crystal & space group & case & functional & remark & result & experiment \\
\hline
Mo2SeTe3 & Pmm2 & Sb substituting for Te (site 1 of 3), 1 in 12 & rev-vdW-DF2 & doubtful & unit-cell parameter b 13.79 angstrom; c-axis length 5.998 angstrom; lattice volume change on a per-atom basis -1.048 % & - \\
γ-Si$_{3}$N$_{4}$ & - & boron-for-silicon substitution (4-fold site), 1 in every 12 substituted & SevenNet-0 (machine-learned potential) & - & substitution energy E$_{sub}$ 2.62 eV & - \\
monoclinic ordered Sc$_{0.6}$Ga$_{0.4}$N & C2/m & - & SevenNet-0 (machine-learned potential) & - & ΔH$_{f}$ -1.21 eV per atom & - \\
tetragonal ScYN$_{2}$ & P4/mmm & - & SevenNet-l3i5 (machine-learned potential) & - & cell volume per atom 13.3 Å³/atom & - \\
WTi4C5 & R-3m & P substituting for C (site 2 of 3), 20% P & DFT (PBEsol) & - & mean density of states in a window of roughly ±0.4 eV centred on E$_{F}$ 0.364 states/eV per atom & - \\
monoclinic GaAl$_{2}$In$_{3}$P$_{3}$As$_{3}$ & Cm & - & PBE0@PBE & - & calculated direct band gap 2.445 eV & - \\
trigonal Ga$_{3}$InTeSe$_{3}$ & P3m1 & tin-for-gallium substitution (next to 1 Ga and 3 Se), 1 in every 12 substituted & r²SCAN+rVV10 & - & calculated widest gap in the density of states around E$_{F}$ 0.451 eV; calculated energy separation between the highest filled and lowest empty states 0.000 eV & - \\
monoclinic SnTiW$_{2}$S$_{8}$ & C2/m & - & PET-OMAD-S (machine-learned potential) & - & polycrystalline shear modulus in the Voigt-Reuss-Hill approximation 26.30 GPa; Hill Young's modulus E$_{H}$ 65.42 GPa; maximum phonon frequency at Γ (simulation cell) 364.7 1/cm; ν$_{H}$ 0.244; isotropic aggregate V$_{P}$ 3.746 km s⁻¹; polycrystalline transverse sound velocity 2.181 km s⁻¹ & - \\
CsCl-type CsBr(110) & - & 12.0 Å thick film & HSE06@PBE & - & ionization energy 6.05 eV & CsBr (Pm-3m): ionisation energy = 7.29 eV (photoelectric threshold) \\
rhombohedral ordered Al$_{0.2}$Sc$_{0.8}$N & R$\bar{3}$m & neutral aluminum monovacancy, simulation box of 40 atoms & DFT (PBE) & doubtful: the moment doesn't fit the electron count, so bands are partly filled on this k-mesh & calculated widest gap in the density of states around E$_{F}$ 0.357 eV; calculated energy separation between the highest filled and lowest empty states 0.000 eV & - \\
rhombohedral Ta$_{2}$Zr$_{3}$C$_{5}$(100) & R$\bar{3}$m & 11.2 Å thick film & r2SCAN meta-GGA & - & mean density of states in a window of roughly ±0.2 eV centred on E$_{F}$ 0.419 states/eV per atom & - \\
Ba2CaMoO6 & Fm-3m & (110) surface, 12.0 Å film & r2SCAN meta-GGA & - & E$_{vac}$ − E$_{CBM}$ 2.79 eV & - \\
Ge2Sb2S5 & Cm & - & r2SCAN meta-GGA & - & cell volume per atom 24.0 Å³/atom & - \\
trigonal GeSiCSn(11$\bar{2}$0) & P3m1 & 5.6 Å thick film & PBE+D3 & - & work function Φ 4.81 eV & - \\
monoclinic AlGa$_{2}$In$_{2}$P$_{4}$As & Cm & - & GFN1-xTB (tight binding) & - & cell volume per atom 23.5 Å³/atom & - \\
AuNi3Sn4 & P2/m & - & DFT (PBEsol) & - & mean density of states in a window of roughly ±0.4 eV centred on E$_{F}$ 0.474 states/eV per atom & - \\
PtZr$_{3}$SeS$_{7}$ & - & isolated sheet & DFT (PBE) & doubtful: the cell and its end members may not have kept one structure & mixing enthalpy ΔH$_{mix}$ with respect to Pt$_{4}$SeS$_{7}$ and Zr$_{4}$SeS$_{7}$ in the same 2D structure 71.48 meV atom⁻¹ & - \\
monoclinic Al$_{2}$GaInN$_{4}$ & Pm & - & DFT (PBE) & - & length of lattice vector a 5.304 angstrom; unit-cell parameter b 3.247 angstrom; c-axis length 5.661 angstrom & - \\
rhombohedral ordered GaP$_{0.4}$As$_{0.6}$(11$\bar{2}$0) & R3m & 5.9 Å thick film & DFT (PBEsol) & - & calculated energy band gap 0.21 eV & bulk GaP0.4As0.6 (alloy, F-43m): band gap = 1.91 eV (300 K) \\
rutile SnO$_{2}$(001) & P4$_{2}$/mnm & 6.4 Å thick film & r2SCAN meta-GGA & - & surface energy per unit area 2.01 J m-2 & - \\
trigonal ZrHf$_{2}$C$_{3}$ & P$\bar{3}$m1 & neutral zirconium monovacancy, simulation box of 24 atoms & r2SCAN meta-GGA & - & mean density of states in a window of roughly ±0.4 eV centred on E$_{F}$ 0.284 states/eV per atom & - \\
cubic SrF2 & Fm-3m & (110) surface, 8.2 Å film & DFT (PBEsol) & - & surface energy per unit area 0.57 J m-2 & SrF2 (fluorite, Fm-3m): surface energy = 0.42 J/m² (controlled cleavage) \\
rhombohedral Bi$_{3}$Se$_{4}$ & R$\bar{3}$m & - & PBE+D3(BJ) & - & cell volume per atom 28.3 Å³/atom & volume = 29.67 Å³/atom (diffraction) \\
trigonal Sn$_{2}$AuNi(11$\bar{2}$0) & P$\bar{3}$m1 & 12.5 Å thick film & DFT (PBE) & - & calculated energy band gap 0.00 eV & - \\